When Ce3Tl [Pm-3m] is calculated with DFT (PBE), the net magnetic moment is 0.87 μB per atom.

We ran r2SCAN meta-GGA on Dy6Nb5S16 [Cm, no. 8] (remark: 4f moments left out) and found that its net magnetic moment is 0.00 μB per atom.

We ran r²SCAN+rVV10 on InSbSe3 [Pnma, no. 62] and found that its formation energy is -0.49 eV per atom.

When CsInI3 [Pnma, no. 62] is calculated with r²SCAN+rVV10, the density is 4.75 g/cm³, the energy above competing phases is 19 meV/atom, the cohesive energy is 2.64 eV/atom and the states at Fermi level is 0.23 per eV per atom.

We ran r²SCAN0 on stishovite (SiO2) [P42/mnm] and found that its calculated least direct gap is 9.49 eV and its density is 4.36 g/cm³. Experimentally, SiO2 (P42/mnm) has an optical gap of 8.75 eV (single crystal, 290 K, optical absorption threshold) and a density of 4.29 g/cm³ (stishovite, from X-ray cell).

We ran r2SCAN meta-GGA on NaLi3MnH6 [R-3m, no. 166] (remark: the magnetic order is undecided) and found that its largest atomic moment is 0.74 μB, its magnetisation is 0.11 T and its lead of parallel spins over the best other order is -2 meV per magnetic atom.

When Sc2CoC2 [Immm] (no spin) is calculated with r2SCAN meta-GGA, the formation energy is -0.24 eV per atom.

We ran r2SCAN meta-GGA on FeRuAl2 [Fm-3m] (no spin) and found that its shear modulus is 110 GPa and its Young's modulus is 280 GPa.

When Cs2BaBr4 [I-42d] is calculated with a learned potential, quasi-harmonic to first order, on a structure that the potential relaxed and DFT didn't, the mean linear thermal expansion at 300 K by a learned potential is 36.1 10⁻⁶/K, the mean Grüneisen parameter at 300 K by a learned potential is 2.07, the thermal pressure coefficient at 300 K by a learned potential is 2.23 MPa/K, the thermal expansion along a at 300 K by a learned potential is 24.6 10⁻⁶/K, the thermal expansion along b at 300 K by a learned potential is 24.6 10⁻⁶/K and the thermal expansion along c at 300 K by a learned potential is 59.1 10⁻⁶/K.

We ran DFT (PBE) on EuAu5 [P6/mmm, no. 191] and found that its volume is 21.6 Å³ per atom. In the lab, it shows a volume of 20.53 Å³/atom (diffraction).

When Ag2HgSI2 [Cmc21, no. 36] is calculated with r²SCAN+rVV10, the formation energy is -0.26 eV per atom.

We ran r2SCAN meta-GGA on actinium iodide (AcI3) [P63/m, no. 176] and found that its density is 5.84 g/cm³ and its energy above competing phases is -304 meV/atom.